HSE06 hybrid DFT gives Be3Hg2ZnS6 [P3m1] a theoretical direct band gap of 1.115 eV.

DFT-LDA gives ordered Ga0.25Al0.75N [P3m1] (P = 10 GPa) a theoretical direct band gap of 3.749 eV. As measured, Ga0.25Al0.75N (alloy, wurtzite, P63mc) has a band gap of 5.25 eV (film, 300 K, deep-UV photoluminescence).

rev-vdW-DF2 predicts that GeSH2 [Cm] has a theoretical direct band gap of 2.604 eV.

HSE06 hybrid DFT gives RbMgBi [P4/nmm] ((110) biaxial strain, ε = -1.5%) a theoretical direct band gap of 0.998 eV, an energy relative to the unstrained structure of 2.273 meV atom⁻¹ and a mean in-plane stress σ∥ (positive = tensile) of -0.700 GPa.

DFT-LDA predicts that Rb2PdAsP [P2_1/m] ((001) biaxial strain, ε = -1.2%) has a theoretical direct band gap of 0.803 eV.

DFT-LDA predicts that B6P2AsSb3 [P3m1] (remark: doubtful: the gap is so narrow that the bands may be crossed or inverted) has a theoretical direct band gap of 0.649 eV.

HSE06 hybrid DFT predicts that TlNaAg2Se2 [P-3m1] has a theoretical direct band gap of 0.716 eV.

HSE06 hybrid DFT predicts that 27R-SiC [R3m] (+0.8% biaxial strain in the (0001) plane) has a theoretical direct band gap of 4.189 eV. Measurements on unstrained SiC (cubic, F-43m) find a smallest direct gap of 6.0 eV (300 K).

B1WC gives Rb2SCl6 [Fm-3m] (+0.5% uniaxial strain parallel to [111]) a theoretical direct band gap of 3.268 eV.

HSE06 hybrid DFT predicts that BaSiP2O8 [C2/m] (-1% uniaxial strain along [010]) has a theoretical direct band gap of 7.397 eV.

DD-PBE0 predicts that InAl3As2Sb2 [R3m] (P = 6 GPa) has a theoretical direct band gap of 1.290 eV.

HSE06 hybrid DFT gives CuPt-ordered Ga0.5Al0.5As [R3m] ((0001) biaxial strain, ε = +0.75%) a theoretical direct band gap of 1.580 eV.

BEEF-vdW gives WMo2STe3Se2 [Cm] ((001) biaxial strain, ε = +1.5%) a theoretical direct band gap of 1.130 eV.

r²SCAN+SOC gives Mg2ZnHg3Se3Te3 [Cm] a theoretical direct band gap of 0.225 eV.

HSE06 hybrid DFT gives KS [P-6m2] a theoretical direct band gap of 2.935 eV.

HSE06 hybrid DFT predicts that Ca4Ga6O13 [I-43m] has a theoretical direct band gap of 4.902 eV.

WC gives In4AlPAs4 [Imm2] (remark: doubtful: the gap is so narrow that the bands may be crossed or inverted) a theoretical direct band gap of 0.064 eV.

r²SCANh gives KNaCu2Se2 [P-3m1] a theoretical direct band gap of 1.189 eV.

GLLB-SC predicts that Cs2AuCl [Cmcm] ((001) biaxial strain, ε = +2.4%) has a theoretical direct band gap of 2.246 eV.

DFT-LDA predicts that Rb2TeO2F4 [I4/m] has a theoretical direct band gap of 3.368 eV.

HSE06 hybrid DFT gives CuInS2 [P3m1] a theoretical direct band gap of 1.765 eV. Experiment gives CuInS2 (I-42d) a band gap of 1.55 eV (bulk).

HSE06 hybrid DFT gives anatase-type ZrO2 a theoretical direct band gap of 5.799 eV. Experimentally, ZrO2 (monoclinic, P21/c) has a smallest direct gap of 5.3 eV (electron energy loss spectroscopy).

HSE06 hybrid DFT predicts that AlBN2 [Pmn21] (-1.5% biaxial strain in the (001) plane, other dimensions held) has a theoretical direct band gap of 6.266 eV.

mBJ predicts that AlB7N8 [P3m1] has a theoretical direct band gap of 5.928 eV.